First-principles data

PET-OMAD-S+D3(BJ) (machine-learned potential) predicts that YSc4InN6 (space group Pmmm) (remark: without LO-TO splitting) has a maximum zone-center phonon frequency (no LO-TO splitting) of 658 cm⁻¹.
PBEsol predicts that CoW (space group Pmma) (-0.75% (001) biaxial strain) (remark: without LO-TO splitting) has a maximum zone-center phonon frequency (no LO-TO splitting) of 273 cm⁻¹.
PBEsol gives Sn2InPtBa (space group Imm2) (remark: without LO-TO splitting) a maximum zone-center phonon frequency (no LO-TO splitting) of 179 cm⁻¹.
PBEsol+D3 predicts that OF2 (oxygen difluoride) (space group I41/amd) (pressure: 0.5 GPa) (remark: without LO-TO splitting) has a maximum zone-center phonon frequency (no LO-TO splitting) of 944 cm⁻¹.
HSE06 gives Zn5S3Te2 (space group C2) (under uniaxial strain of +3% in the [010] direction, other dimensions fixed) (remark: without LO-TO splitting) a maximum zone-center phonon frequency (no LO-TO splitting) of 291 cm⁻¹.
Experiment gives N2 (Pa-3) at ambient pressure a highest zone-centre phonon of 2328 cm⁻¹ (Raman). r2SCAN+D3(BJ) gives N (nitrogen) (space group P-1) (pressure: 2 GPa) (remark: doubtful: the differences between the cells may be largely numerical noise or rounding; without LO-TO splitting) a maximum zone-center phonon frequency (no LO-TO splitting) of 2419 cm⁻¹.
PBEsol gives Cu5Co (space group P4/mmm) (uniaxial [001] strain of +0.75%) (remark: without LO-TO splitting) a maximum zone-center phonon frequency (no LO-TO splitting) of 267 cm⁻¹.
r²SCAN predicts that Ni4RhTa (space group F-43m) ((001)-plane biaxial strain: +1.5%, cell clamped out of plane) (remark: without LO-TO splitting) has a maximum zone-center phonon frequency (no LO-TO splitting) of 409 cm⁻¹.
PET-OMAD-S (machine-learned potential) predicts that MoVGe4 (space group C2/m) (remark: without LO-TO splitting) has a maximum zone-center phonon frequency (no LO-TO splitting) of 272 cm⁻¹.
r2SCAN+rVV10 predicts that VTiS2Te2 (space group P-6m2) (remark: without LO-TO splitting) has a maximum zone-center phonon frequency (no LO-TO splitting) of 366 cm⁻¹.
MACE-MPA-0 (machine-learned potential) gives InCu2Rh (space group I-4m2) (remark: without LO-TO splitting) a maximum zone-center phonon frequency (no LO-TO splitting) of 196 cm⁻¹.
LDA predicts that Sn2LaKO6 (space group Imm2) (remark: without LO-TO splitting) has a maximum zone-center phonon frequency (no LO-TO splitting) of 731 cm⁻¹.
In the lab, AlSb (F-43m) at ambient pressure shows a highest zone-centre phonon of 319 cm⁻¹ (infrared reststrahlen reflectivity). PBEsol predicts that B3 aluminum antimonide (pressure: 1 GPa) (remark: without LO-TO splitting) has a maximum zone-center phonon frequency (no LO-TO splitting) of 318 cm⁻¹.
HSE06 predicts that AgPtMg2 (space group P4/mmm) (remark: without LO-TO splitting) has a maximum zone-center phonon frequency (no LO-TO splitting) of 281 cm⁻¹.
r²SCAN gives Zn3CdBeSe5 (space group Imm2) (remark: without LO-TO splitting) a maximum zone-center phonon frequency (no LO-TO splitting) of 496 cm⁻¹.
r²SCAN predicts that BiNaSe2 (space group R-3m) (remark: without LO-TO splitting) has a maximum zone-center phonon frequency (no LO-TO splitting) of 169 cm⁻¹.
PBEsol gives Ir2HfSc2 (space group P-3m1) (remark: without LO-TO splitting) a maximum zone-center phonon frequency (no LO-TO splitting) of 258 cm⁻¹.
r²SCAN gives B5N4As (space group I-4) (remark: without LO-TO splitting) a maximum zone-center phonon frequency (no LO-TO splitting) of 1034 cm⁻¹.
MACE-MPA-0 (machine-learned potential) predicts that Al2In2SbAs3 (space group P-4m2) (remark: without LO-TO splitting) has a maximum zone-center phonon frequency (no LO-TO splitting) of 317 cm⁻¹.
MACE-MPA-0 (machine-learned potential) gives GaEr2La (space group P4/mmm) (remark: without LO-TO splitting) a maximum zone-center phonon frequency (no LO-TO splitting) of 134 cm⁻¹.
HSE06 predicts that Al2In6O (space group Fm-3m) (at the lattice parameters of Sc6Al2O) (remark: without LO-TO splitting) has a maximum zone-center phonon frequency (no LO-TO splitting) of 280 cm⁻¹.
r2SCAN+rVV10 gives LuBr2Cl (space group P1) (on the lattice of InBr2Cl) (remark: without LO-TO splitting) a maximum zone-center phonon frequency (no LO-TO splitting) of 256 cm⁻¹.
r²SCAN predicts that FeGeF6 (space group R-3) (remark: doubtful: the run may have ended in a false, metastable or unconverged electronic or spin state; without LO-TO splitting) has a maximum zone-center phonon frequency (no LO-TO splitting) of 636 cm⁻¹.
PET-MAD-S 1.6 (machine-learned potential) predicts that GaLa2Si2 (space group Immm) (remark: without LO-TO splitting) has a maximum zone-center phonon frequency (no LO-TO splitting) of 288 cm⁻¹.